LuMn$_{6}$Sn$_{6}$ intermetallic (P6/mmm, #191) by DFT-r2SCAN → density of states within about 0.4 eV of the Fermi energy 0.655 states/eV per atom, spin polarization near E$_{F}$ -43.42 %, largest local magnetic moment (spin contribution) 3.767 Bohr magnetons; vs experiment: ordered moment 2.15 μB (for Mn, 2 K, neutron diffraction)
FeGe2 (I4/mcm), Pb substituting for Ge, 1 in 16 by r2SCAN+rVV10 (remark: doubtful: it includes the strain energy of another functional's geometry) → substitutional energy 1.11 eV
Ti3Co2Au3 (P-62m), (10-10) surface, 11.8 Å film by DFT-PBEsol → surface energy 2.55 J/m^2
RuGa$_{2}$ intermetallic (Fddd, #70), gallium-site lead, 1 of 32 replaced by DFT-HSE06 → computed widest band gap in the vicinity of the Fermi level 0.493 eV, computed HOMO-LUMO gap 0.000 eV; vs experiment: undoped RuGa2 (Fddd): optical gap 0.85 eV (300 K, direct)
Ti$_{2}$HgCl$_{4}$ (titanium mercury chloride) (P-1, #2), chlorine-site selenium (site 2 of 2), 1 of 16 replaced by N12 (remark: doubtful: it includes the strain energy of another functional's geometry) → substitutional energy 1.13 eV
half-Heusler HfPtPb (F-43m) by PET-MAD-S 1.6 (machine-learned potential) → K$_{0}$ 128 GPa
Ca$_{5}$Au$_{4}$In intermetallic (P4/mmm, #123), (110) face, thickness t = 10.1 Å by DFT-PBEsol → density of states within about 0.2 eV of the Fermi energy 0.647 states/eV per atom
TiV$_{2}$ intermetallic (I4/mmm, #139), (110) face, thickness t = 10.7 Å by HSEsol → density of states within about 0.2 eV of the Fermi energy 0.873 states/eV per atom
In$_{4}$PAsSb$_{2}$ (Amm2, #38) by PET-OMat-S (machine-learned potential) → formation enthalpy -0.14 eV per atom
Mn$_{2}$Fe$_{2}$Co intermetallic (I4/mmm, #139), neutral cobalt-on-iron antisite defect, simulation box of 25 atoms by PBEsol+DMFT → maximum long-time d-shell magnetic moment in the paramagnetic phase 2.306 Bohr magnetons, largest instantaneous d-shell magnetic moment 2.904 Bohr magnetons
CdHgZn$_{2}$Se$_{4}$ (cadmium mercury zinc selenide) (Pm, #6) by PET-MAD-S 1.6 (machine-learned potential) → formation enthalpy -0.66 eV per atom
chalcopyrite BeGeN$_{2}$, (110) face, thickness t = 7.4 Å by r2SCAN+SOC → electron affinity χ 3.86 eV